Calculated properties

Compound  Space group  Case  experiment  Theory  Remark  Result
HfOI2  R3m  at 1 GPa  -  PBE0  -  computed bandgap 2.49 eV
triclinic C14H16Cu2N8S4  #2  pressure: 2 GPa  -  r2SCAN+rVV10  -  net magnetization 0.05 Bohr magnetons per atom
tetragonal NiPt2CoMn2  #99  -  -  MACE-MPA-0 (machine-learned potential)  not the ground state  volume 13.8 Å³ per atom
hexagonal GdH3  #194  ε_biax = -2% in the (0001) plane  -  GGA-PBEsol  -  net magnetization 1.75 Bohr magnetons per atom
L12 FePt3  Pm-3m  -  Fe0.25Pt0.75 (alloy, Fm-3m): saturation moment per atom = 0.94 μB (4.2 K, magnetization)  rSCAN  not the ground state  net magnetization 1.19 Bohr magnetons per atom
cubic NbYBa2O6  #225  +1% strain applied along the [111] axis  unstrained NbYBa2O6 (Fm-3m): band gap = 3.8 eV (powder, diffuse reflectance)  HSE06@PBE  -  computed E_g (direct) 4.872 eV
Au3InSn3Bi  Pmmm  -  -  r²SCAN  -  formation energy per atom -0.04 eV atom⁻¹
orthorhombic Al4CuAgPtNi  #25  -  -  EAM (force field)  -  B_0 99 GPa
triclinic NbGaO4  #1  P1 configuration, 62% heteroatomic pairs  -  optB88-vdW  doubtful: it includes the strain energy of another functional's geometry  configurational energy (C2/m ordering taken as zero) 64.45 meV per atom
monoclinic SnGe5Se5Te  #10  -  -  LDA  doubtful: it includes the strain energy of another functional's geometry  formation energy per atom -0.26 eV atom⁻¹
orthorhombic InAu3Sb2  #63  -  -  rSCAN  doubtful: it includes the strain energy of another functional's geometry  formation energy per atom -0.09 eV atom⁻¹
monoclinic GaNi4Y4  #12  -  -  r2SCAN+rVV10  -  formation energy per atom -0.47 eV atom⁻¹
cubic Laves phase Al2U  -  +1% strain applied along the [001] axis  -  TM  -  DOS near E_F (about ±0.2 eV) 1.645 states/eV per atom; spin polarisation in the vicinity of the Fermi level 40.91 %; maximum site-projected spin moment 2.251 μB; strain energy E_s 1.126 meV per atom; longitudinal stress in uniaxial tension (+) or compression (−) 1.962 GPa
tetragonal NiCoFe2  #123  ε_biax = -4.5% in the (110) plane  -  LDA (VWN)  -  DOS near E_F (about ±0.2 eV) 1.134 states/eV per atom; Fermi-surface average of v_F 2.436 10⁵ m/s; spin polarisation in the vicinity of the Fermi level -59.04 %; maximum site-projected spin moment 2.506 μB
orthorhombic VMgO3  #63  +2.4% biaxial strain in (100), no Poisson relaxation  -  HSE  -  average nearest-neighbour interatomic distance 1.845 Å; minimum first-shell distance around O 1.648 Å; longest O bond length in the first coordination shell 2.083 Å
tetragonal Ir6MnTa  #123  -  -  r²SCAN  -  ρ 19.88 g cm⁻³; a 5.480 Å; c 3.865 Å; average Ir-site bond length (12 nearest neighbors) 2.738 Å
orthorhombic GaPd2Ba  #59  -  -  SevenNet-l3i5 (machine-learned potential)  -  Hill-averaged shear modulus G_H 15.26 GPa; VRH-averaged elastic modulus E 41.63 GPa; isotropic Poisson ratio (VRH) 0.364; polycrystalline longitudinal sound velocity 3.168 km s⁻¹; polycrystalline transverse sound velocity 1.464 km s⁻¹; Debye temperature Θ_D from the average sound velocity 169.1 K
hexagonal GaFe2C  #187  -  -  GGA-PBEsol  -  formation energy per atom -0.13 eV atom⁻¹
FePd2Cu  I4/mmm  spins parallel  -  LDA  -  maximum site-projected spin moment 2.990 μB
monoclinic MoMn2SeTe5  #8  -  -  r2SCAN+rVV10  doubtful  formation energy per atom -0.28 eV atom⁻¹
orthorhombic MgCu2La2  #71  -  -  GGA-PBEsol  -  formation energy per atom -0.13 eV atom⁻¹
V5Al4  I4/mmm  -  -  optB88-vdW  -  computed bandgap 0.00 eV
rhombohedral Al2CuAgPd4  #166  -  -  GGA-PBEsol  -  volume 14.1 Å³ per atom
trigonal AlNi4Hf2Mg  #164  -  -  r²SCAN  -  DOS near E_F (about ±0.4 eV) 0.576 states/eV per atom
monoclinic CaBaGeS4  #11  -2% strain applied along the [100] axis  -  GW (G₀W₀@r2SCAN)  -  computed bandgap 4.28 eV
tetragonal Co4VHf3  #123  -  -  GGA-PBEsol  -  a 3.070 Å; c 12.13 Å; ρ 11.95 g cm⁻³; average nearest-neighbour interatomic distance 2.629 Å; minimum first-shell distance around V 2.536 Å; longest V bond length in the first coordination shell 2.536 Å
PbCdSn2Te4  Imma  -  -  r²SCAN  -  ρ 6.943 g cm⁻³; average nearest-neighbour interatomic distance 3.144 Å; a 8.945 Å; lattice parameter b 9.004 Å; c 12.68 Å; average Te-site bond length (6 nearest neighbors) 3.173 Å
triclinic C6H10Cl4N4Pd  #2  -  -  optB88-vdW  doubtful: it includes the strain energy of another functional's geometry  formation energy per atom -0.28 eV atom⁻¹
rhombohedral CrRbSe2  #166  ↑↑↓↓ spin order  -  PBEsol+SOC  -  net magnetization 0.00 Bohr magnetons per atom
tetragonal YO2  #141  -  YO2 (P21/c): volume = 17.16 Å³/atom (diffraction)  MS-PBEl  -  volume 18.0 Å³ per atom
rhombohedral Ga2Au2HfMg2  #166  -  -  HSE  -  DOS near E_F (about ±0.2 eV) 0.315 states/eV per atom
Mg4ZnTe5  R3m  -  -  mTASK  -  conduction-band effective mass 0.23 mₑ